Simulation summary

Within DFT-PBEsol, TiSiC2 (P-4m2, #115) (at 15 GPa) (remark: without LO-TO splitting) is found to have a highest zone-center phonon of 821 cm⁻¹.
YSrBa2 (Pmmm, #47) was studied in TM, where its volume equals 48 Å³ per atom.
InSc4GeC2 (P-6m2, #187) was studied in HSE12s, where its theoretical band gap equals 0.0 eV.
Within DFT-PBEsol, InCuLa4 (P4/mmm, #123) is found to have a shear modulus (Hill average) of 10.02 GPa, a Young's modulus (Hill average) of 26.46 GPa, an elastic constant C11 of 59.97 GPa, an elastic constant C12 of 27.39 GPa, an elastic constant C13 of 28.83 GPa and an elastic constant C33 of 21.55 GPa.
AuTi4SiN2 (P-6m2, #187) was studied in DFT-HSE06, where its density of states within about 0.2 eV of the Fermi level equals 0.307 states/eV per atom, its shear modulus (Hill average) equals 98.60 GPa, its Young's modulus (Hill average) equals 254.1 GPa, its elastic constant C11 equals 313.6 GPa, its elastic constant C12 equals 142.0 GPa and its elastic constant C13 equals 133.6 GPa.
Within DFT-r2SCAN, Zn2Hg2STe3 (Pm, #6) is found to have a shortest distance from S to its first shell of neighbours of 2.415 Å and a longest distance from S to its first shell of neighbours of 2.603 Å.
Cu2PtNiSr4P4 (Imm2, #44) (+2% biaxial strain in the (001) plane) was studied in DFT-HSE06, where its energy relative to the unstrained cell equals 7.497 meV/atom and its mean in-plane stress, positive in tension equals 2.836 GPa.
Within r2SCAN+D3(BJ)-ATM, SrCsH2F (P4/mmm, #123) (at 0.5 GPa) is found to have a static dielectric constant of 13.
Mn2EuAs2 (P-3m1, #164) was studied in vdW-DF-cx+U (remark: not the ground state), where its density of states within about 0.2 eV of the Fermi level equals 0.711 states/eV per atom, its spin polarisation near the Fermi level equals 9.29 % and its largest spin moment on one atom equals 6.673 μB.
TiTaP (Pmmn) was studied in MS-B86bl, where its density of states within about 0.2 eV of the Fermi level equals 0.505 states/eV per atom.
Rb2TlInBr4 (P2/m) (on the lattice of K2TlInBr4) was studied in evGW@r2SCAN, where its theoretical band gap equals 4.8 eV.
Within DFT-r2SCAN, ScLaO3 (P-6m2, #187) is found to have a density of 4.123 g/cm³, a mean distance to the nearest neighbour of 2.225 Å, a lattice constant a of 5.980 Å, a lattice constant c of 3.016 Å and a mean distance from the Sc site to its 6 nearest neighbours of 2.179 Å. Measurements on ScLaO3 (perovskite, Pnma) find a density of 5.786 g/cm³ (from unit-cell volume).
WB2 (R-3m, #166) was studied in BEEF-vdW, where its volume equals 9 Å³ per atom. Experiment gives WB2 (P6/mmm) a volume of 8.03 Å³/atom (diffraction).
Within DFT-r2SCAN, AlZn3Mg2 (R-3m, #166) (+1.6% biaxial strain in the (0001) plane, other dimensions held) (remark: without LO-TO splitting) is found to have a highest zone-center phonon of 342 cm⁻¹.
Within PBEsol+DMFT, V3Ag (Pm-3n) is found to have a largest lasting moment of a d shell in the paramagnet of 0.552 μB, a largest instantaneous moment of a d shell of 2.012 μB and a mass enhancement of the quasiparticles of 1.553.
Within vdW-DF-cx, Ba4PBiO (I4mm) (+0.75% shear strain between [100] and [001]) is found to have a theoretical smallest direct gap of 0.755 eV.
Within PET-OMat-S (machine-learned potential), SrCaO2 (R-3m) (-3% biaxial strain in the (11-20) plane) is found to have an energy relative to the unstrained cell of 18.61 meV/atom and a mean in-plane stress, positive in tension of -6.481 GPa.
Mn4Al4Si3Ge (I4mm) was studied in DFT-PBEsol, where its bulk modulus equals 148 GPa.
Hg3BeTe2S2 (Cmm2, #35) was studied in SOGGA (remark: doubtful: the cell and its end members may not have kept one structure), where its energy of mixing from BeHg3Te4 and BeHg3S4 in the P-43m structure equals 30.32 meV/atom.
PdTaGe (P-62m, #189) was studied in DFT-r2SCAN, where its volume equals 16 Å³ per atom.
Within PET-OMat-S+D3(BJ) (machine-learned potential), AlGa2InP4 (I-4, #82) is found to have a volume of 21 Å³ per atom.
Within DFT-HSE06, TiNbCu3Al3 (P4mm) is found to have a density of states within about 0.2 eV of the Fermi level of 0.459 states/eV per atom.
Pt4Ir (I4/m, #87) (-2% uniaxial strain along [110]) was studied in DFT-r2SCAN, where its lattice constant c equals 3.951 Å, its density equals 21.57 g/cm³, its mean distance to the nearest neighbour equals 2.719 Å, its shortest distance from Pt to its first shell of neighbours equals 2.717 Å, its longest distance from Pt to its first shell of neighbours equals 2.809 Å and its mean transverse strain equals 0.752 %.
Within r2SCAN+rVV10, CuAuTa (P-6m2, #187) is found to have a volume of 15 Å³ per atom.